Relaxed structures from a DFT study of interstitial W in LaAlO3 (R-3c)

They can include metastable forms and reference structures, such as a clean host or a free molecule. Learned potentials proposed many of the starting structures, and made any amorphous part.

A periodic cell (Al16La16O48W, charge +3, atomic moments summing to 0.9 μB), relaxed in r2SCAN with forces of up to 0.23 eV/Å left:
81
Lattice="-5.3688 3.0997 8.7405 -5.3688 -3.0997 -8.7405 0 -6.1993 8.7405" pbc="T T T"
La -5.331 -3.11 -5.418
O -5.279 -4.578 -3.321
O -4.091 -2.126 -3.297
O -6.75 -2.308 -3.16
Al -5.375 -3.105 -2.209
La -2.396 -1.376 -1.366
O -3.849 -3.761 -1.239
La -5.375 -6.203 -1.107
O -6.672 -4.032 -1.073
La -8.121 -1.552 -1.11
O -5.304 -1.716 -0.882
W -4.1 -2.637 0.425
O -5.159 -7.564 0.946
O -2.227 -2.96 0.881
O -3.863 -0.697 0.936
O -4.052 -4.78 1.024
O -8.248 -3.027 0.969
O -6.867 -5.61 1.143
O -9.369 -0.681 1.087
O -6.679 -0.753 1.221
O -1.245 -0.528 1.263
La -6.141 -3.468 1.58
Al -8.159 -1.461 2.219
Al -2.521 -1.441 2.228
Al -5.454 -6.308 2.251
O -4.054 -2.503 2.651
O -6.676 -7.235 3.235
O -3.955 -6.849 3.158
La -2.671 -4.619 3.215
O -9.474 -2.365 3.204
O -1.391 -2.324 3.337
O -8.18 -0.008 3.341
La -5.375 -0.013 3.261
La -8.286 -4.754 3.4
O -5.602 -4.789 3.446
O -6.855 -2.32 3.443
O -2.846 -0.102 3.411
Al -0.024 -3.078 4.381
Al -2.694 1.511 4.385
Al -5.444 -3.147 4.472
O -5.153 -1.498 5.231
O -7.965 -6.131 5.343
O -2.535 -6.124 5.334
O -3.951 -3.828 5.291
O -9.368 -3.857 5.435
La -8.063 -1.55 5.437
O -6.705 0.73 5.426
La -5.391 -6.212 5.465
La -2.645 -1.553 5.5
O -4.048 0.927 5.532
O -1.297 -3.765 5.556
O -6.671 -3.77 5.669
Al -2.679 -4.621 6.483
Al -5.323 -0.061 6.493
Al -8.061 -4.673 6.578
O -4.088 -5.497 7.447
O -9.418 -5.564 7.511
O -6.609 -1.044 7.463
O -3.997 -0.826 7.545
O -6.748 -5.557 7.653
O -1.335 -5.402 7.658
La -5.331 -3.165 7.652
O -2.808 -3.185 7.663
O -5.402 1.462 7.743
O -8.213 -3.215 7.771
Al -7.89 -1.649 8.635
Al -5.377 -6.194 8.722
Al -2.79 -1.64 8.656
Al -10.694 -6.143 8.758
O -5.279 -4.651 9.739
La -8.019 -4.713 9.828
La -2.695 -4.655 9.801
O -6.76 -2.403 9.836
O -4.106 -2.263 9.832
La -5.294 -0.007 9.821
Al -5.395 -3.139 10.894
O -6.671 -4.022 11.929
O -4.004 -3.877 11.981
O -5.454 -1.604 12.07
Al -8.052 -4.613 13.04
La -5.341 -3.086 14.163

A periodic cell (Al16La16O48W, charge +5, atomic moments summing to 1 μB), relaxed in r2SCAN with forces of up to 0.16 eV/Å left:
81
Lattice="-5.3688 3.0997 8.7405 -5.3688 -3.0997 -8.7405 0 -6.1993 8.7405" pbc="T T T"
La -5.403 -3.071 -5.465
Al -5.342 -6.186 -4.305
O -4.24 -2.191 -3.424
O -6.924 -2.449 -3.256
O -5.26 -4.635 -3.198
Al -5.531 -3.069 -2.291
La -3.379 -1.04 -1.556
O -5.565 -1.525 -1.155
La -5.429 -6.268 -1.109
La -8.048 -1.545 -1.092
O -6.447 -3.963 -0.974
O -3.369 -3.535 -1.035
Al -7.999 -4.665 -0.046
O -1.498 -0.989 0.767
O -4.25 -5.341 0.945
O -4.135 -0.886 1.041
O -5.557 -7.794 1.056
O -8.047 -3.086 1.056
La -5.431 -3.105 1.105
O -6.858 -0.722 1.058
O -6.864 -5.456 1.216
O -2.453 -3.2 1.159
O -9.527 -0.761 1.291
Al -5.421 -6.205 2.139
Al -8.03 -1.531 2.245
Al -2.706 -1.542 2.187
O -3.954 -6.968 3.038
O -2.664 0.03 3.134
O -6.611 -2.314 3.174
O -1.203 -2.195 3.238
La -5.362 -0.027 3.202
La -8.017 -4.691 3.309
O -5.348 -4.669 3.292
La -2.705 -4.646 3.301
O -3.927 -2.382 3.275
O -6.633 -7.007 3.367
O -9.257 -2.421 3.399
O -7.982 -0.041 3.442
Al -2.809 -7.694 4.227
Al -5.37 -3.071 4.34
La -5.602 -6.057 5.312
O -2.816 -6.096 5.296
O -4.198 0.877 5.29
O -6.798 -3.84 5.399
O -1.414 -3.79 5.372
La -2.655 -1.601 5.375
O -5.436 -1.511 5.405
O -8.081 -6.205 5.455
O -4.094 -3.813 5.51
La -8.049 -1.585 5.47
O -9.501 -3.947 5.562
O -6.853 0.681 6.199
Al -5.126 -0.093 6.447
Al -2.665 -4.521 6.492
Al -8.108 -4.656 6.57
O -3.746 -0.754 7.42
O -1.327 -5.508 7.475
O -6.716 -5.374 7.611
La -5.335 -3.217 7.617
O -8.106 -3.103 7.645
O -2.58 -3.106 7.647
O -9.375 -5.541 7.717
O -4.09 -5.237 7.72
O -5.229 1.335 7.854
O -6.267 -1.097 8
W -6.974 0.576 8.278
Al -0.015 -6.187 8.745
Al -5.517 -6.163 8.808
Al -8.103 -1.799 8.869
O -4.142 -2.327 9.713
La -8.099 -4.74 9.812
La -2.746 -4.569 9.839
O -5.438 -4.696 9.896
O -6.935 -2.54 10.05
La -5.028 -0.149 10.177
Al -5.418 -3.172 10.965
O -3.93 -3.81 11.904
O -5.372 -1.588 12.059
O -6.582 -4.031 12.257
Al -2.733 -4.657 13.06
La -5.371 -3.07 14.177

A periodic cell (Al16La16O48W, charge +5, atomic moments summing to 0.9 μB), relaxed in r2SCAN with forces of up to 0.20 eV/Å left:
81
Lattice="-5.3688 3.0997 8.7405 -5.3688 -3.0997 -8.7405 0 -6.1993 8.7405" pbc="T T T"
La -5.366 -3.139 -5.466
O -5.239 -4.622 -3.3
O -6.753 -2.401 -3.221
O -4.032 -2.25 -3.249
Al -4.12 -5.334 -2.16
Al -5.409 -3.056 -2.175
O -3.98 -3.906 -1.177
O -6.669 -4.073 -1.095
La -2.668 -1.577 -1.074
La -8.027 -1.708 -1.05
O -5.434 -1.669 -0.988
La -5.827 -6.516 -0.73
Al -5.339 -0.082 0.021
Al -2.655 -4.652 0.078
O -7.963 -3.112 1.04
O -2.596 -3.083 1.006
O -5.3 -7.811 1.096
La -5.356 -3.145 1.115
O -9.425 -0.851 1.125
O -6.757 -0.693 1.097
O -6.805 -5.53 1.192
O -4.108 -5.321 1.157
O -4.062 -0.845 1.167
O -1.388 -0.729 1.168
Al -8.047 -1.598 2.134
Al -2.671 -1.625 2.204
Al -5.371 -6.237 2.272
La -8.07 -4.705 3.172
O -3.94 -2.541 3.244
O -6.619 -2.327 3.224
La -5.273 0.014 3.2
O -6.656 -7.177 3.279
O -3.973 -6.978 3.252
La -2.676 -4.693 3.276
O -9.317 -2.477 3.275
O -1.285 -2.341 3.26
O -8.08 -0.025 3.28
O -5.499 -4.755 3.415
O -2.773 -0.117 3.369
Al -5.282 -3.155 4.337
Al -0.048 -3.147 4.319
Al -2.688 -7.728 4.364
Al -2.665 1.467 4.378
La -7.609 -1.318 5.135
O -5.253 -1.5 5.342
La -5.285 -6.301 5.446
O -7.943 -6.197 5.353
O -2.617 -6.173 5.384
O -1.413 -3.783 5.537
O -6.794 -3.723 5.531
La -2.675 -1.601 5.467
O -6.686 0.788 5.476
O -4.034 0.899 5.539
O -4.12 -3.931 5.556
O -9.527 -3.746 5.615
Al -2.748 -4.727 6.545
W -8.037 -4.718 6.57
Al -5.304 -0.015 6.591
O -9.374 -5.57 7.62
O -3.994 -5.63 7.622
O -6.619 -5.471 7.617
O -6.663 -0.964 7.581
O -3.968 -0.829 7.608
O -1.337 -5.528 7.651
O -8.341 -3.067 7.696
La -5.273 -3.096 7.727
O -2.793 -3.247 7.794
O -5.431 1.435 7.752
Al -2.717 -1.574 8.771
Al -5.398 2.956 8.807
O -5.285 -4.652 9.775
La -2.765 -4.792 9.943
O -6.768 -2.42 9.859
O -4.1 -2.224 9.875
La -5.372 -0.027 9.856
La -8.03 -4.706 9.97
Al -5.37 -3.131 10.936
O -6.66 -4.003 11.996
O -3.975 -3.916 11.982
O -5.413 -1.654 12.139
La -5.459 -3.22 14.16

A periodic cell (Al16La16O48W, charge +4, atomic moments summing to 1.8 μB), relaxed in r2SCAN with forces of up to 0.21 eV/Å left:
81
Lattice="-5.3688 3.0997 8.7405 -5.3688 -3.0997 -8.7405 0 -6.1993 8.7405" pbc="T T T"
La -5.359 -3.131 -5.471
O -5.236 -4.582 -3.325
O -4.054 -2.21 -3.254
O -6.77 -2.411 -3.209
Al -4.154 -5.29 -2.151
Al -5.414 -3.036 -2.178
O -3.965 -3.858 -1.189
O -6.646 -4.105 -1.098
La -8.036 -1.668 -1.058
La -2.669 -1.577 -1.082
O -5.446 -1.679 -0.972
La -5.815 -6.549 -0.726
Al -5.349 -0.081 0.011
Al -2.655 -4.65 0.074
O -7.952 -3.11 1.03
O -2.582 -3.08 0.998
O -5.302 -7.816 1.112
La -5.363 -3.15 1.112
O -6.773 -0.677 1.097
O -6.811 -5.541 1.2
O -4.117 -5.304 1.152
O -9.448 -0.88 1.155
O -4.073 -0.848 1.168
O -1.399 -0.714 1.171
Al -8.045 -1.605 2.137
Al -2.67 -1.625 2.204
Al -5.367 -6.239 2.269
O -3.954 -6.971 3.234
La -8.049 -4.714 3.225
O -3.928 -2.556 3.239
O -6.598 -2.308 3.198
La -5.278 0.021 3.203
O -6.642 -7.191 3.28
La -2.674 -4.7 3.279
O -9.297 -2.503 3.285
O -1.271 -2.338 3.254
O -8.093 -0.033 3.288
O -5.485 -4.757 3.401
O -2.777 -0.119 3.381
Al -5.284 -3.157 4.339
Al -2.681 -7.728 4.361
Al -2.664 1.477 4.389
La -7.595 -1.352 5.137
O -5.229 -1.477 5.321
La -5.313 -6.271 5.449
O -7.894 -6.216 5.354
O -2.592 -6.165 5.373
O -4.099 -3.931 5.545
O -1.411 -3.766 5.545
O -6.741 -3.669 5.494
La -2.678 -1.601 5.477
O -6.698 0.782 5.489
O -4.046 0.915 5.549
O -9.556 -3.704 5.641
Al -2.745 -4.729 6.543
W -8.053 -4.687 6.577
Al -5.305 -0.022 6.592
O -3.989 -5.646 7.612
O -6.608 -5.519 7.589
O -6.652 -0.996 7.574
O -3.958 -0.832 7.6
O -9.426 -5.625 7.651
O -1.355 -5.54 7.655
La -5.303 -3.131 7.69
O -8.398 -3.034 7.705
O -2.802 -3.259 7.801
O -5.459 1.402 7.776
Al -2.716 -1.583 8.773
Al -5.392 2.944 8.807
O -5.282 -4.648 9.761
La -2.772 -4.789 9.944
La -8.041 -4.72 9.924
O -6.778 -2.427 9.862
O -4.104 -2.216 9.883
La -5.362 -0.043 9.858
Al -5.369 -3.134 10.936
O -6.651 -4.02 11.988
O -3.966 -3.911 11.979
O -5.418 -1.66 12.152
Al -5.412 -0.046 13.063
La -5.42 -3.206 14.193

A periodic cell (Al16La16O48W, charge +4), relaxed in r2SCAN with forces of up to 0.16 eV/Å left:
81
Lattice="-5.3688 3.0997 8.7405 -5.3688 -3.0997 -8.7405 0 -6.1993 8.7405" pbc="T T T"
La -5.361 -3.133 -5.471
O -5.231 -4.566 -3.344
O -4.054 -2.2 -3.27
O -6.768 -2.442 -3.215
Al -5.402 -3.029 -2.186
Al -4.195 -5.271 -2.141
O -3.944 -3.828 -1.208
O -6.624 -4.115 -1.095
La -8.008 -1.66 -1.079
La -2.672 -1.582 -1.073
O -5.422 -1.69 -0.969
La -5.817 -6.543 -0.714
Al -5.341 -0.088 0.01
Al -2.661 -4.641 0.07
O -7.948 -3.116 1.031
O -2.587 -3.083 1.008
O -5.29 -7.826 1.106
O -4.135 -5.289 1.15
La -5.367 -3.151 1.107
O -9.43 -0.874 1.134
O -6.759 -0.691 1.105
O -6.822 -5.552 1.21
O -4.069 -0.85 1.175
O -1.396 -0.724 1.154
Al -8.042 -1.611 2.135
Al -2.666 -1.627 2.202
Al -5.368 -6.231 2.277
O -3.944 -6.956 3.221
La -8.064 -4.73 3.22
O -6.612 -2.319 3.225
O -1.269 -2.337 3.243
La -5.275 0.004 3.209
O -6.634 -7.191 3.288
La -2.677 -4.687 3.281
O -9.302 -2.504 3.281
O -3.929 -2.547 3.251
O -8.093 -0.032 3.287
O -5.504 -4.75 3.418
O -2.772 -0.118 3.365
Al -5.285 -3.148 4.339
Al -0.05 -3.14 4.321
Al -2.689 -7.716 4.357
Al -2.656 1.466 4.388
La -7.628 -1.337 5.154
O -5.249 -1.501 5.34
O -7.865 -6.277 5.401
O -2.587 -6.159 5.374
La -5.328 -6.273 5.463
O -1.436 -3.752 5.53
O -6.813 -3.695 5.528
La -2.671 -1.603 5.479
O -6.709 0.777 5.495
O -4.053 0.888 5.52
O -4.14 -3.939 5.565
O -9.597 -3.693 5.663
Al -2.749 -4.722 6.538
W -8.064 -4.673 6.576
Al -5.299 -0.029 6.592
O -9.375 -5.586 7.638
O -6.58 -5.578 7.559
O -3.966 -5.646 7.631
O -1.316 -5.537 7.633
O -6.641 -0.985 7.592
O -3.944 -0.83 7.594
La -5.286 -3.125 7.719
O -8.428 -3.012 7.699
O -2.814 -3.26 7.801
O -5.425 1.422 7.75
Al -2.711 -1.581 8.771
Al -5.389 2.939 8.807
O -5.287 -4.649 9.766
La -5.363 -0.036 9.85
La -2.769 -4.79 9.947
La -8.022 -4.707 9.921
O -6.791 -2.431 9.864
O -4.116 -2.211 9.875
Al -5.373 -3.132 10.936
O -6.641 -4.023 11.996
O -3.961 -3.902 11.98
O -5.42 -1.656 12.146
La -5.423 -3.205 14.163

A periodic cell (Al16La16O48W, charge +6), relaxed in r2SCAN with forces of up to 0.23 eV/Å left:
81
Lattice="-5.3688 3.0997 8.7405 -5.3688 -3.0997 -8.7405 0 -6.1993 8.7405" pbc="T T T"
La -5.369 -3.151 -5.466
O -5.252 -4.648 -3.282
O -6.752 -2.349 -3.218
O -4.025 -2.28 -3.243
Al -4.106 -5.35 -2.165
Al -5.417 -3.053 -2.17
O -3.995 -3.937 -1.162
O -6.684 -4.045 -1.098
La -2.669 -1.589 -1.065
La -8.049 -1.759 -1.024
O -5.453 -1.63 -1.01
La -5.828 -6.507 -0.732
Al -5.323 -0.085 0.044
O -2.606 -3.091 1.013
O -5.319 -7.813 1.104
O -4.087 -5.359 1.148
La -5.34 -3.155 1.116
O -7.975 -3.119 1.053
O -9.422 -0.843 1.123
O -6.758 -0.694 1.084
O -6.795 -5.522 1.183
O -4.053 -0.845 1.16
O -1.384 -0.744 1.171
Al -8.047 -1.59 2.135
Al -2.67 -1.625 2.204
Al -5.375 -6.238 2.27
La -8.069 -4.678 3.133
O -3.943 -2.528 3.237
O -6.621 -2.335 3.223
La -5.27 0.009 3.199
O -6.673 -7.144 3.299
O -3.988 -6.993 3.27
La -2.671 -4.685 3.274
O -9.325 -2.46 3.279
O -1.292 -2.35 3.269
O -8.065 -0.023 3.276
O -5.479 -4.749 3.399
O -2.763 -0.12 3.367
Al -5.271 -3.155 4.329
Al -2.683 -7.744 4.369
Al -2.677 1.446 4.359
La -7.602 -1.322 5.132
O -5.254 -1.505 5.347
La -5.227 -6.315 5.415
O -2.637 -6.19 5.399
O -8.026 -6.12 5.352
O -4.098 -3.922 5.54
O -6.773 -3.759 5.534
O -1.383 -3.815 5.542
La -2.673 -1.614 5.465
O -6.677 0.789 5.469
O -4.025 0.908 5.544
O -9.471 -3.766 5.604
Al -2.748 -4.725 6.55
W -8.011 -4.757 6.566
Al -5.306 -0.009 6.587
O -9.367 -5.561 7.616
O -4.031 -5.606 7.612
O -6.674 -0.954 7.576
O -3.979 -0.83 7.617
O -1.352 -5.532 7.663
O -6.686 -5.376 7.658
O -8.302 -3.099 7.665
La -5.249 -3.06 7.73
O -5.429 1.443 7.746
O -2.781 -3.24 7.786
Al -8.018 -1.554 8.819
Al -2.712 -1.579 8.767
Al -5.406 2.956 8.814
O -5.294 -4.657 9.778
La -2.76 -4.791 9.941
O -6.759 -2.417 9.851
O -4.089 -2.237 9.871
La -5.385 -0.026 9.859
La -8.05 -4.693 10.002
Al -5.369 -3.132 10.936
O -6.671 -3.988 12.001
O -3.979 -3.92 11.988
O -5.398 -1.649 12.13
Al -5.415 -0.053 13.058
La -5.49 -3.216 14.156

A periodic cell (Al40La40O120W, charge +4, atomic moments summing to 1.8 μB), relaxed in r2SCAN:
201
Lattice="-2.6844 -4.6495 13.1107 8.0532 7.7492 8.7405 -13.4219 1.5498 4.3702" pbc="T T T"
Al -0.006 0.004 0.007
La -5.247 0.096 3.177
O -2.797 -0.036 3.324
La -0.028 0.02 3.292
O -1.282 2.173 3.258
O 1.412 2.4 3.271
Al -8.052 1.631 4.354
Al -2.669 1.552 4.388
O -2.547 3.117 5.433
O 2.832 3.109 5.432
La -2.663 -1.53 5.471
O -1.391 0.682 5.488
O -6.707 0.773 5.467
O -4.058 0.923 5.506
O 1.28 0.904 5.496
O -9.457 0.965 5.471
La -5.355 3.105 5.467
La 0 3.057 5.488
Al -5.303 0.034 6.59
Al 0.005 -0.008 6.572
Al -10.803 0.137 6.552
Al -2.684 4.614 6.577
Al 2.69 4.629 6.559
O -9.321 -0.673 7.542
O -6.633 -0.935 7.601
O -1.269 -0.92 7.647
O -3.943 -0.712 7.623
O -9.335 3.734 7.631
O -3.955 3.718 7.646
O 1.423 3.72 7.644
O -6.642 3.929 7.634
O 4.109 3.971 7.628
O -10.877 1.523 7.714
O -5.477 1.507 7.725
La -2.662 1.546 7.666
O -0.134 1.517 7.697
La -8.023 1.602 7.652
O -1.278 3.945 7.658
O 2.552 6.181 7.661
La 5.388 6.188 7.661
Al 0.009 3.087 8.739
Al -8.019 -1.505 8.818
Al -2.672 -1.547 8.756
Al -10.735 3.079 8.759
Al -5.356 3.094 8.758
O -4.115 -2.178 9.842
O -13.295 0.013 9.814
O -7.919 0.036 9.774
O -2.56 0.028 9.807
La 0.003 -0.014 9.831
O -9.455 2.22 9.849
La -2.691 4.641 9.82
La 2.715 4.643 9.804
O -5.229 4.678 9.802
O 0.152 4.658 9.807
O 1.254 7.122 9.804
O 6.628 7.128 9.844
O -1.422 -2.422 9.869
La -10.765 0.009 9.872
La -5.341 0.025 9.858
O 1.266 2.224 9.867
O -4.082 2.255 9.901
O -6.771 2.463 9.862
O -1.402 2.467 9.88
La -8.042 4.635 9.858
O -1.435 6.855 9.885
O 3.948 6.874 9.866
Al -8.057 1.545 10.926
Al -2.672 1.545 10.948
Al -5.365 6.196 10.942
Al 0.005 6.194 10.863
Al 5.389 6.187 10.923
La 0.026 3.068 11.917
O 1.495 5.56 11.938
O -3.952 -3.782 11.991
O -5.517 -1.583 12.045
La -2.685 -1.569 12.011
La -8.058 -1.544 12.049
O -9.33 0.618 11.991
O -3.955 0.63 12.018
O 1.408 0.62 11.994
O -12.006 0.862 12.001
O -6.646 0.853 11.99
O -1.268 0.863 12.023
La -10.731 3.086 12.024
La -5.395 3.085 12.015
O 4.157 5.249 12.006
O -6.621 5.26 12.02
O -1.215 5.272 12.045
O -3.935 5.527 11.999
La -2.683 7.791 11.989
O -0.086 7.764 12.015
La -13.44 -1.556 12.052
O -10.894 -1.581 12.079
O -0.149 -1.587 12.062
O -8.186 3.066 12.06
O -2.763 3.053 12.143
O 2.552 3.071 12.06
O -5.493 7.713 12.078
Al -10.744 -0.002 13.115
Al -5.389 -0.012 13.106
Al 0.007 -0.038 13.093
Al -8.054 4.642 13.114
Al 2.779 4.631 13.063
Al -2.739 4.654 13.055
La 0.456 6.428 13.856
O 2.839 6.265 14.115
La -10.736 -3.084 14.216
O -7.909 -3.079 14.169
La -5.339 -3.088 14.184
O -2.562 -3.061 14.165
O -9.458 -0.864 14.212
O -4.088 -0.844 14.225
O -12.157 -0.625 14.227
O -6.778 -0.641 14.223
O -1.402 -0.628 14.244
La -8.078 1.536 14.195
La -2.766 1.452 14.187
O 0.202 1.509 14.161
La 2.769 1.486 14.187
O -10.598 1.572 14.164
O -5.25 1.572 14.153
O -6.809 3.775 14.245
O -9.472 4.017 14.222
O 1.276 4.107 14.172
O -7.907 6.225 14.159
La -5.396 6.201 14.216
O -2.542 6.322 14.156
O 3.924 3.776 14.259
O -4.128 4.03 14.257
O -4.129 8.452 14.251
O -1.547 4.093 14.404
Al -2.685 -1.564 15.31
Al -13.424 -1.546 15.301
Al -8.054 -1.536 15.293
Al -10.736 3.089 15.293
Al -5.446 3.053 15.275
W -0.014 3.099 15.296
Al -1.484 5.629 15.339
O -6.607 7.063 16.35
O -14.689 -2.474 16.388
O -9.325 -2.443 16.355
O -6.647 -2.259 16.372
O -12.005 -2.217 16.36
O -2.831 -0.063 16.445
La 0.033 -0.116 16.422
La -10.73 0.002 16.374
O -8.18 -0.037 16.432
La -5.393 -0.032 16.405
O -6.68 2.161 16.365
O -1.36 2.168 16.412
O -4.047 2.291 16.412
O -9.341 2.402 16.38
O 1.475 2.365 16.357
La -8.048 4.619 16.383
O 5.238 4.613 16.447
La 2.778 4.675 16.429
O -0.333 4.789 16.403
O -3.923 6.775 16.403
O -5.522 4.569 16.485
La -3.151 4.354 16.765
Al -2.719 1.423 17.544
Al -8.058 1.524 17.474
Al 2.719 1.519 17.51
Al -5.421 6.221 17.515
O -10.586 -1.508 18.537
O -7.948 3.119 18.542
O 2.816 3.118 18.532
La -13.429 -1.52 18.559
O -1.409 0.647 18.598
O -12.14 0.665 18.59
O -6.77 0.691 18.607
O -9.447 0.902 18.601
O -4.101 0.872 18.639
O 1.264 0.914 18.575
O -2.595 3.058 18.611
O 1.242 5.279 18.564
O -6.827 5.582 18.588
O -1.468 5.588 18.589
La -5.5 2.996 18.704
La 0.007 3.055 18.682
O -4.173 5.279 18.674
Al -10.727 -0.012 19.666
Al 2.682 4.638 19.665
Al -8.063 4.65 19.681
Al -2.693 4.651 19.754
O 1.416 3.716 20.74
O -6.629 3.959 20.734
O -1.245 3.982 20.724
O -10.848 1.5 20.807
La -8.073 1.516 20.801
O -5.512 1.511 20.816
La -2.694 1.521 20.775
O -9.307 3.713 20.766
O -3.938 3.707 20.803
Al 0.001 3.096 21.849
Al -5.368 3.093 21.882
O -5.24 4.667 22.931
O -9.468 2.218 22.996
O -6.788 2.474 22.973
La -8.049 4.64 22.963

A periodic cell (Al40La40O120W, charge +2, atomic moments summing to 1.9 μB), relaxed in r2SCAN:
201
Lattice="-2.6844 -4.6495 13.1107 8.0532 7.7492 8.7405 -13.4219 1.5498 4.3702" pbc="T T T"
O 1.424 2.413 3.243
La -5.395 0.006 3.318
O -2.802 -0.02 3.339
La 0.033 0.016 3.299
O -1.26 2.18 3.27
Al -13.344 1.593 4.415
Al -8.053 1.551 4.377
Al -2.689 1.551 4.368
O -2.57 3.125 5.409
La -0.033 3.083 5.441
O 2.802 3.119 5.402
La -2.678 -1.541 5.499
O -6.791 0.669 5.485
O -1.424 0.687 5.497
O -9.47 0.915 5.472
O -4.116 0.923 5.462
O 1.259 0.92 5.47
La -5.37 3.103 5.464
Al 2.618 4.602 6.441
Al -10.731 0.005 6.57
Al -5.376 0.006 6.56
Al -0.005 -0.002 6.556
O 4.1 3.857 7.548
O -6.64 -0.909 7.644
O -1.268 -0.926 7.639
O -9.319 -0.68 7.622
O -3.945 -0.667 7.615
La -8.053 1.545 7.647
La -2.705 1.543 7.636
O -9.306 3.726 7.649
O -3.952 3.733 7.638
O 1.396 3.73 7.645
O -1.282 3.942 7.581
O -6.631 3.98 7.625
O -10.852 1.524 7.702
O -5.502 1.532 7.674
O -0.137 1.507 7.678
O 2.548 6.189 7.661
Al -8.061 -1.539 8.741
Al -2.691 -1.531 8.742
Al -10.733 3.098 8.742
Al -5.369 3.098 8.733
Al -0.078 3.056 8.695
W 4.028 5.425 8.739
O -4.111 -2.141 9.832
O -13.292 0.023 9.803
La -10.734 0.007 9.838
O -7.938 0.033 9.8
La -5.382 0.026 9.823
O -2.553 0.019 9.802
La -0.013 -0.024 9.835
O -1.453 2.438 9.814
O -6.794 2.465 9.83
La -8.027 4.643 9.792
O -5.237 4.65 9.799
La -2.677 4.64 9.824
O -0.064 4.675 9.797
O 1.26 7.101 9.838
O 6.657 7.119 9.835
O -1.418 -2.411 9.861
O -9.48 2.244 9.882
O -4.117 2.222 9.862
O 1.211 2.183 9.888
O -1.429 6.918 9.872
O 3.954 6.992 9.932
La 2.19 4.331 10.24
Al -5.38 -3.004 10.9
Al -2.696 1.536 10.912
Al -8.055 1.551 10.923
Al -5.299 6.146 10.898
Al 5.435 6.247 11.04
Al -0.071 6.251 10.951
O -3.895 -3.733 11.963
O -0.132 -1.569 12.049
La -13.394 -1.535 11.993
La -8.056 -1.516 12.007
La -2.671 -1.527 12.017
O -9.323 0.634 12.015
O -3.95 0.647 12.015
O 1.427 0.591 12.019
O -12.006 0.867 11.993
O -6.633 0.867 11.986
O -1.267 0.861 11.99
La -10.75 3.077 12.022
La -5.343 3.078 12.008
O -6.629 5.297 12.012
O -1.293 5.313 12.042
O 4.094 5.284 12.028
O -3.941 5.48 11.978
La -2.692 7.756 12.023
O -10.869 -1.573 12.051
O -5.491 -1.553 12.052
La -0.137 3.042 12.122
O -8.164 3.05 12.054
O -2.781 3.066 12.053
O 1.345 5.534 12.087
O -5.306 7.723 12.053
O -0.132 7.748 12.051
O 2.542 3.006 12.15
Al -10.739 -0.007 13.114
Al -5.367 0.006 13.108
Al 0.006 -0.019 13.109
Al -7.994 4.522 13.111
Al -2.697 4.655 13.119
Al 2.691 4.659 13.201
La -10.764 -3.078 14.214
O -7.943 -3.05 14.167
La -5.356 -3.077 14.199
O -2.548 -3.057 14.172
O -9.474 -0.868 14.236
O -4.101 -0.868 14.228
O -12.157 -0.648 14.206
O -6.784 -0.635 14.206
O -1.416 -0.624 14.212
La -8.05 1.516 14.214
La -2.713 1.533 14.228
La 2.684 1.532 14.198
O -10.615 1.553 14.169
O -5.238 1.573 14.171
O 0.126 1.576 14.158
O -6.779 3.774 14.242
O -1.422 3.775 14.233
O 3.956 3.787 14.246
O -9.472 3.978 14.223
O -4.106 4.012 14.206
O -7.917 6.21 14.19
La -5.323 6.208 14.205
O -2.59 6.225 14.181
La -0.021 6.207 14.221
O 2.822 6.231 14.191
O 1.261 4.031 14.251
O -4.087 8.455 14.269
Al -8.052 -1.552 15.298
Al -13.41 -1.537 15.309
Al -2.68 -1.548 15.295
Al -10.726 3.004 15.321
Al -5.367 3.098 15.3
Al -0.001 3.101 15.313
O -6.627 -2.245 16.34
O 1.413 2.412 16.345
O -9.312 -2.466 16.392
O -14.654 -2.439 16.407
O -11.989 -2.222 16.359
La -10.725 -0.027 16.398
O -8.168 -0.034 16.422
La -5.374 -0.008 16.387
O -2.816 -0.023 16.419
La -0.006 -0.008 16.353
O -6.628 2.173 16.379
O -1.263 2.174 16.381
O -9.309 2.392 16.365
O -3.945 2.428 16.361
La -8.061 4.632 16.407
O -5.506 4.626 16.421
O -0.142 4.62 16.442
O 5.243 4.623 16.433
La -2.688 4.651 16.401
La 2.684 4.667 16.392
O -3.947 6.833 16.392
O -6.618 7.064 16.361
Al 2.678 1.541 17.389
Al -8.046 1.539 17.48
Al -2.688 1.552 17.479
Al -5.366 6.197 17.483
O 2.827 3.193 18.44
O -10.604 -1.533 18.547
O -7.911 3.129 18.519
O -2.547 3.123 18.541
La -13.402 -1.546 18.584
O -12.162 0.667 18.606
O -6.787 0.68 18.599
O -1.436 0.685 18.6
O -9.467 0.908 18.577
O -4.106 0.916 18.57
O 1.275 0.915 18.563
La -5.365 3.099 18.561
La 0.008 3.118 18.553
O -4.108 5.321 18.601
O 1.256 5.357 18.597
O -6.791 5.575 18.58
O -1.425 5.576 18.583
Al -8.052 4.648 19.648
Al -10.731 -0.007 19.662
Al -5.375 -0.006 19.651
Al -2.686 4.651 19.662
La 3.177 1.868 20.351
La -8.033 1.544 20.74
O -9.314 3.719 20.71
O 1.418 3.772 20.738
O -6.632 3.974 20.728
O -1.274 3.975 20.719
O -10.876 1.519 20.77
O -5.463 1.523 20.78
La -2.73 1.54 20.756
O -3.947 3.736 20.756
Al -5.356 3.094 21.842
Al -0.059 3.228 21.85
La -7.915 4.708 22.839
O -9.398 2.215 22.874
O -6.761 2.436 22.919
O -5.272 4.683 22.908
